{"compound": "hexagonal SnFe₃", "system": "spin-polarized, FM", "method": "AM05", "magnetic moment [μB/atom]": 1.74, "experimental value": "SnFe3 (P63/mmc): net moment = 1.7 μB/atom (at 2 K, by SQUID magnetometry, on a single crystal)"}
{"compound": "TiVCl6", "space_group": "P-31m", "system": "+0.8% uniaxial strain along [0001]", "method": "vdW-DF-cx", "magnetic moment [μB/atom]": 0.25}
{"compound": "Fe₂KRb₂F₇", "space_group": "I4/mmm, #139", "method": "PBE+U", "magnetic moment [μB/atom]": 0.00}
{"compound": "V₃MnO₆F₂", "space_group": "Amm2, #38", "method": "PBE+U", "magnetic moment [μB/atom]": 0.67}
{"compound": "NiCo₃Si₂", "space_group": "Amm2, #38", "system": "in the unit cell of Co₃NiAl₂", "method": "PBE", "magnetic moment [μB/atom]": 0.46}
{"compound": "Zr3VN4", "space_group": "Pm-3m", "method": "LAK", "magnetic moment [μB/atom]": 0.00}
{"compound": "Fe₂PBr", "space_group": "R3̄m, #166", "method": "WC", "magnetic moment [μB/atom]": 0.49}
{"compound": "KLaRu2S6", "space_group": "P4/mmm", "method": "PBE", "remark": "doubtful", "magnetic moment [μB/atom]": 0.31}
{"compound": "ordered Zn₀.₅Cd₀.₅CuF₄", "space_group": "I422, #97", "method": "PBE", "magnetic moment [μB/atom]": 0.17}
{"compound": "Sn₂MnBa", "space_group": "I4/mmm, #139", "method": "PBE", "magnetic moment [μB/atom]": 0.00}
{"compound": "Ba2CuS3", "space_group": "P-6", "method": "r2SCAN", "magnetic moment [μB/atom]": 0.17}
{"compound": "V2WMoTe8", "space_group": "P3m1", "system": "-1% biaxial strain in the (0001) plane", "method": "revTPSS", "magnetic moment [μB/atom]": 0.15}
{"compound": "Mn3TeO6", "space_group": "R-3", "system": "-2.25% biaxial strain in the (11-20) plane", "method": "HSE06", "remark": "not the ground state", "magnetic moment [μB/atom]": 1.50}
{"compound": "Mn₂ZnO₄", "space_group": "I4₁/amd, #141", "method": "PBEsol", "remark": "not the ground state", "magnetic moment [μB/atom]": 1.14}
{"compound": "TaCo₂Ti", "space_group": "P4/mmm, #123", "system": "+3.6% [001]/[110] shear strain", "method": "rSCAN", "magnetic moment [μB/atom]": 0.01}
{"compound": "Cr₂LuLiO₆", "space_group": "Pmn2₁, #31", "method": "PBE+U", "magnetic moment [μB/atom]": 0.40}